* (010) TiSi surface (Cmcm, #63), 9.3 Å film: r2SCAN workfunction 3.5 eV
* (001) BaIrAs2 surface (Cmcm, #63), 4.5 Å film: PBEsol workfunction 3.0 eV
* VTa3NbC5 (R3m, #160), Mo_Ta center (site 3 of 3), 11.1% Mo: PBEsol+DMFT largest long-lived d-shell local moment in the paramagnetic state 0.203 μB, largest instantaneous d-shell magnetic moment 1.773 μB
* (010) CuCd2GaS4 surface (Cm, #8), 5.8 Å film: r2SCAN E_vac − E_CBM 4.0 eV
* gamma-Ge3N4 (Fd-3m, #227), Ta_Ge center (4-fold site), 1 in 12: HSE06 theoretical largest energy gap near the Fermi level 2.886 eV
* ordered FrLiZn0.5Hg0.5Se2 (C222, #21): PET-MAD-S 1.6 (machine-learned potential) heat of formation -1.1 eV atom⁻¹
* Mg2GeO4 (Fd-3m), Be substituting for Mg, 1 in 8: r2SCAN+D3(BJ) ΔE_sub 1.7 eV
* Cs2AgNbS4 (Fddd), (010) surface, 14.1 Å film: LDA ionization energy 4.7 eV
* BeZnTe2 (Cm), Cu substituting for Zn (site 2 of 2), 1 in 8: r2SCAN+rVV10 ΔE_sub 1.3 eV
* AuSnSb (F-43m, #216), neutral Sn_Au center, 24-atom cell, from the pure elements: r2SCAN defect formation energy 1.0 eV
* Zr3TiO8 (P-43m), Hf substituting for Ti, 1 in 4: r2SCAN cell parameter a 5.089 Å, ⟨d_NN⟩ (dopant site, 4-fold coordination) 1.992 Å, relative change in volume per atom 0.699 %
* Hf5ZrVN7 (R3m, #160), C_N center (site 5 of 7), 4.76% C: GAM electronic density of states near the Fermi level (within about 0.4 eV) 0.400 states/eV per atom, spin polarization P close to the Fermi level 22.80 %, maximum local spin moment 1.435 μB
* tetradymite-type Sb2SeTe2 (R-3m, #166): HSE06+D3 cell parameter a 4.169 Å, unit cell dimension c 30.29 Å [measured: a = 4.178, c = 29.896 Å (rhombohedral tetradymite, 300 K, hexagonal setting, powder XRD)]
* K3ReC4N4O2 (P-1, #2), B_C center (site 1 of 2), 1 in 8: HSE06 cell parameter a 6.461 Å, b-axis length 7.049 Å, unit cell dimension c 7.561 Å, mean dopant–nearest-neighbour distance 1.304 Å, relative change in volume per atom 1.099 %
* (110) Ir3Co4Pt surface (P4mm, #99), 3.7 Å film: PBEsol surface energy γ 2.9 J m-2
* MnAu5Cu (P4/mmm, #123), neutral Cu_Au center (11-fold site), 28-atom cell, from the pure elements: MS0 (remark: doubtful: it includes the strain energy of another functional's geometry) defect formation energy 0.4 eV